crystal, symmetry, case, functional, remark, result, experiment
Lu2Sc6SbAs7, Imm2, -2% uniaxial strain along [010], GGA-PBEsol, -, average volume per atom 21 Å³ per atom, -
NbIr2Al5, I4/mmm, -, GGA-PBEsol, -, average volume per atom 15 Å³ per atom, -
C2Cl4N3As, Cmcm, on the lattice of C2Cl4N3P, HSE06+D3(BJ), -, calculated direct band gap 4.197 eV, -
NaLiV2Se3S, C2/m, -1.5% biaxial strain in the (001) plane, evGW0@r2SCAN, -, calculated direct band gap 1.073 eV, -
In3GaP3As, Amm2, -, evGW0@r2SCAN, -, calculated band gap 1.0 eV, -
Ni3In4Sn, P4mm, uniaxial strain ε = +1.5% along [110], r2SCAN meta-GGA, doubtful, average DOS within approximately ±0.2 eV of the Fermi level 0.467 states/eV per atom, -
Hf2InN, R-3m, uniaxial strain ε = -1% along [11-20], PET-OMat-S (machine-learned potential), -, "total energy per atom referenced to zero strain 1.104 meV atom⁻¹; uniaxial stress (+ tensile, − compressive) -2.064 GPa", -
FeCu2Ga3, P4/mmm, -, DFT-LDA, -, average DOS within approximately ±0.2 eV of the Fermi level 0.259 states/eV per atom, -
BeNa2GeO4, I-4, -, HSE06 hybrid DFT, -, effective mass of electrons 0.43 m_0, -
MgScZn, P4/nmm, -, GGA-PBEsol, -, average volume per atom 19 Å³ per atom, -
Mg5PbSSe5, R3, -, HSE06 hybrid DFT, -, volumetric mass density 3.828 g cm⁻³; avg. NN distance rNN 2.569 angstrom; lattice parameter a 7.505 angstrom; unit-cell edge length c 20.16 angstrom; Pb-site bond length averaged over the 4 nearest neighbours 2.914 angstrom, -
NiAgCu2, P2/m, -, DFT-LDA, -, formation energy per atom 0.2 eV/atom, -
TiCo6Ge6, P6/mmm, uniaxial strain ε = -2% along [11-20], r2SCAN meta-GGA, -, average lateral strain 0.439 %, -
Al3Mo2Cu, P4/mmm, biaxially strained by -1% in the (001) plane, TASK, -, average DOS within approximately ±0.2 eV of the Fermi level 0.432 states/eV per atom, -
Pt7AlGe2, I4/mmm, -, GGA-PBEsol, -, average DOS within approximately ±0.2 eV of the Fermi level 0.449 states/eV per atom, -
Ti4Pd2Si3Ge, Amm2, -, HSE06 hybrid DFT, -, average volume per atom 15 Å³ per atom, -
Ge4SSe3, Pm, -1% uniaxial strain along [010], rev-vdW-DF2, -, effective mass of electrons 0.25 m_0, -
W2Co3Ag3, Amm2, at 2.5 GPa, r2SCAN meta-GGA, -, first-shell Co bond distance (max.) 2.896 angstrom; relative change in volume ΔV/V0 -1.641 %, -
W3Ni4, I4/mmm, -, GGA-PBEsol, -, average volume per atom 13 Å³ per atom, -
Mn5SeTe4, I-4m2, -, GGA-PBEsol, not the ground state; without LO-TO splitting, maximum zone-center phonon frequency (no LO-TO splitting) 213 cm-1, -
C6H8B2Te4, P-1, -, HSE06+D3, -, average volume per atom 18 Å³ per atom, -
Cu2Ge2SSe3, Cmmm, -, PET-OMat-S (machine-learned potential), -, formation energy per atom -0.1 eV/atom, -
Zn2HgSe3, P1, -, DD-r2SCANH, -, calculated direct band gap 1.353 eV, -
CO2, P42/mnm, -, rMS-RPBEl, doubtful, mh* (harmonic average over directions) 3.223 m_0, -
CoPd3, Cmmm, -, r2SCAN meta-GGA, -, average DOS within approximately ±0.2 eV of the Fermi level 0.965 states/eV per atom; mean magnitude of the group velocity on the Fermi surface 3.376 10⁵ m/s; spin polarization P close to the Fermi level -64.94 %; maximum local spin moment 2.297 Bohr magnetons, "CoPd3 (alloy, Fm-3m): ordered moment 2 μB (for Co, neutron diffuse scattering)"
C14H12Cl6Si2, P-1, biaxially strained by +0.5% in the (001) plane, HSE06+D3, -, first-shell C bond distance (max.) 1.512 angstrom, -
BaScAgSe3, P21/m, -1.6% biaxial strain in the (001) plane, r2SCAN meta-GGA, -, mh* (harmonic average over directions) 0.482 m_0; total energy per atom referenced to zero strain 3.038 meV atom⁻¹; average of the two in-plane principal stresses (tension taken as positive) -1.047 GPa, -
Ba2SrLu4O9, R32, at 20 GPa, PET-OMat-S (machine-learned potential), -, average volume per atom 14 Å³ per atom, -
Cr3Si-type Nb3Si, -, biaxially strained by -2.25% in the (001) plane, rev-vdW-DF2, -, average DOS within approximately ±0.2 eV of the Fermi level 1.112 states/eV per atom, -
C10H4Cl5NO2S, P-1, -2% uniaxial strain along [001], rVV10, -, "total energy per atom referenced to zero strain 0.202 meV atom⁻¹; uniaxial stress (+ tensile, − compressive) -0.239 GPa", -
Ni8AuInSn2, P3m1, -, HSE06 hybrid DFT, -, calculated band gap 0.0 eV, -
InCuO, Cmme, at 2.5 GPa, r2SCAN meta-GGA, -, average DOS within approximately ±0.2 eV of the Fermi level 0.117 states/eV per atom, -